Computed values

Compound & Symmetry & Method & Result & measured \\
\hline
ZnSeO$_4$ (zinc selenate) & I4$_1$/a & rVV10 & elastic constant C33 29.69 GPa; elastic constant C44 24.82 GPa; Poisson's ratio (Hill average) 0.297 & - \\
Al2SbBi & I-42d & PBEsol & elastic constant C33 71.74 GPa; elastic constant C44 33.33 GPa; Poisson's ratio (Hill average) 0.273; longitudinal speed of sound in a polycrystal 3.981 km/s; transverse speed of sound in a polycrystal 2.223 km/s; elastic Debye temperature 235.6 K & - \\
LaTaNi2Ge2 & P-3m1 & PBEsol & elastic constant C33 170.7 GPa; elastic constant C44 66.88 GPa; Drude plasma energy (mean over directions) 3.300 eV; Drude plasma energy (in the basal plane) 3.652 eV; Drude plasma energy (along c) 2.446 eV; resistivity times mean free path, ρλ (mean over directions) 14.54 10⁻¹⁶ Ω m² & - \\
Ca$_4$Cd & I4/m & PBEsol & elastic constant C33 37.94 GPa; elastic constant C44 17.56 GPa; Poisson's ratio (Hill average) 0.309; longitudinal speed of sound in a polycrystal 3.664 km/s; transverse speed of sound in a polycrystal 1.928 km/s; elastic Debye temperature 195.9 K & - \\
SrLaAl2Si2 & P-3m1 & HSE06 & elastic constant C33 82.51 GPa; elastic constant C44 51.42 GPa; Poisson's ratio (Hill average) 0.192; longitudinal speed of sound in a polycrystal 5.871 km/s; transverse speed of sound in a polycrystal 3.627 km/s; elastic Debye temperature 414.2 K & - \\
TiVCSi & P-3m1 & PBEsol & elastic constant C33 358.7 GPa; elastic constant C44 181.2 GPa; Poisson's ratio (Hill average) 0.218; longitudinal speed of sound in a polycrystal 8.800 km/s; transverse speed of sound in a polycrystal 5.282 km/s; elastic Debye temperature 764.5 K & - \\
Ag2HgPbTe4 & I-42m & PBEsol & elastic constant C33 50.00 GPa; elastic constant C44 16.61 GPa; Poisson's ratio (Hill average) 0.382; longitudinal speed of sound in a polycrystal 2.881 km/s; transverse speed of sound in a polycrystal 1.258 km/s; elastic Debye temperature 131.0 K & - \\
InBSb$_2$ & P-4m2 & PBEsol & elastic constant C33 107.7 GPa; elastic constant C44 36.59 GPa; Drude plasma energy (mean over directions) 1.505 eV; Drude plasma energy (in the basal plane) 1.519 eV; Drude plasma energy (along c) 1.477 eV; resistivity times mean free path, ρλ (mean over directions) 99.76 10⁻¹⁶ Ω m² & - \\
Ca$_2$Rh$_3$As & R-3m & PBEsol & elastic constant C33 228.7 GPa; elastic constant C44 35.72 GPa; Poisson's ratio (Hill average) 0.321; longitudinal speed of sound in a polycrystal 5.182 km/s; transverse speed of sound in a polycrystal 2.661 km/s; elastic Debye temperature 344.1 K & - \\
Sc2O3 & R-3 & r2SCAN & elastic constant C33 211.1 GPa; elastic constant C44 70.53 GPa; Poisson's ratio (Hill average) 0.261; longitudinal speed of sound in a polycrystal 8.518 km/s; transverse speed of sound in a polycrystal 4.845 km/s; elastic Debye temperature 692.6 K & Sc2O3 (Ia-3): Poisson's ratio = 0.288 (polycrystal, 99.8% dense, ultrasonic pulse-echo), longitudinal speed of sound = 8.803 km/s (polycrystal, 99.8% dense, ultrasonic pulse-echo), transverse speed of sound = 4.8 km/s (at room temperature, by ultrasonic pulse-echo, on a polycrystal) \\
Zr$_2$CTe & P6$_3$/mmc & PBEsol & elastic constant C33 277.4 GPa; elastic constant C44 122.6 GPa; Poisson's ratio (Hill average) 0.223; longitudinal speed of sound in a polycrystal 6.112 km/s; transverse speed of sound in a polycrystal 3.651 km/s; elastic Debye temperature 462.3 K & - \\
Be3N2 & P63/mmc & r2SCAN & elastic constant C33 447.8 GPa; elastic constant C44 182.5 GPa; Poisson's ratio (Hill average) 0.170; longitudinal speed of sound in a polycrystal 13.20 km/s; transverse speed of sound in a polycrystal 8.330 km/s; elastic Debye temperature 1440 K & - \\